Calculated properties

Li2BeSiTe4 (Ama2) by SevenNet-0 (machine-learned potential) => bulk modulus K 28 GPa
SrCaTiO4 (Cmcm) by rigid-ion Morse (force field) => bulk modulus K 129 GPa
V2CrMn (Fm-3m) by hybrid DFT (HSE06) => bulk modulus K 262 GPa
TiMo3N4 (P2/m) by PET-MAD-S 1.6 (machine-learned potential) => bulk modulus K 266 GPa
tetragonal HfMnGa (I4mm) by MACE-MPA-0 (machine-learned potential) (remark: doubtful: it relaxed to a cell whose proportions differ from the given one's by over 8%) => bulk modulus K 79 GPa
rhombohedral BaSrPCl (R3m) by DFT (r2SCAN) => bulk modulus K 32 GPa
tetragonal LiAgScAlS4 (I-4) by hybrid DFT (HSE06) => bulk modulus K 50 GPa
HfAlGa2 (P4/mmm) by DFT-PBEsol => bulk modulus K 109 GPa
rhombohedral CdAlSbTe (R3m) by DFT (LDA) => bulk modulus K 53 GPa
Sr2MgCd3 (Cm) by PET-OMat-S (machine-learned potential) => bulk modulus K 27 GPa
ZrMnIrGe (F-43m) by DFT (r2SCAN) => bulk modulus K 211 GPa
OsCo5Ga6 (Immm) by PET-OMat-S (machine-learned potential) => bulk modulus K 178 GPa
cubic Mn3Sn (Pm-3n), cell parameters taken from V3Sn by PET-OMat-S (machine-learned potential) => bulk modulus K 59 GPa; vs measured: unstrained Mn3Sn (hexagonal kagome, antiferromagnetic, P63/mmc): bulk modulus 64.5 GPa (single crystal, 300 K, resonant ultrasound spectroscopy)
trigonal CrSeS (P3m1), cell parameters taken from VSeS by rev-vdW-DF2 => bulk modulus K 41 GPa
orthorhombic InB3N4 (Amm2) by GFN1-xTB (tight binding) (remark: doubtful: it relaxed to a cell whose proportions differ from the given one's by over 8%) => bulk modulus K 91 GPa
Sr7Bi3O2 (I4/mmm) by DFT-PBEsol => bulk modulus K 36 GPa
orthorhombic WPO4 (Cmcm), P = 15 GPa by DFT (r2SCAN) (remark: doubtful: the cells may be in different spin or electronic states, so their differences needn't come from the stated change) => bulk modulus K 221 GPa
cubic Cu6PbWS8 (F-43m) by PET-OMAD-S (machine-learned potential) => bulk modulus K 60 GPa
rhombohedral DyAgSe2 (R-3m) by MACE-MPA-0 (machine-learned potential) => bulk modulus K 50 GPa
tetragonal Pd12In2AlGa (I4/mmm) by SevenNet-l3i5 (machine-learned potential) => bulk modulus K 155 GPa
orthorhombic BaYNaSe3 (Cmcm) by MACE-MPA-0 (machine-learned potential) => bulk modulus K 38 GPa
tetragonal Sr3ZnS4 (P4/mmm) by DFT-PBEsol => bulk modulus K 55 GPa
tetragonal Na2MgH4 (I4/mmm) by hybrid DFT (HSE06) => bulk modulus K 32 GPa
hexagonal BaIn2 (P6/mmm) by SG4 => bulk modulus K 30 GPa
La2Ti2O7 (C2/m) by MACE-MPA-0 (machine-learned potential) => bulk modulus K 96 GPa
YOCl (R-3m) by rev-vdW-DF2 => bulk modulus K 42 GPa
monoclinic BaGaP2O8 (C2/m) by MACE-MPA-0 (machine-learned potential) => bulk modulus K 62 GPa
orthorhombic Ba3O (Cmme) by hybrid DFT (HSE06) => bulk modulus K 9 GPa
tetragonal Sr2NiO3Br (P4/nmm) by DFT-PBEsol => bulk modulus K 37 GPa
monoclinic Pt4Au2Ag3 (C2/m) by PET-OMat-S (machine-learned potential) => bulk modulus K 158 GPa
rhombohedral Hf4C3O (R-3m) by SevenNet-0 (machine-learned potential) => bulk modulus K 226 GPa
monoclinic Sr2SiS4 (P21/m) by DFT-PBEsol => bulk modulus K 39 GPa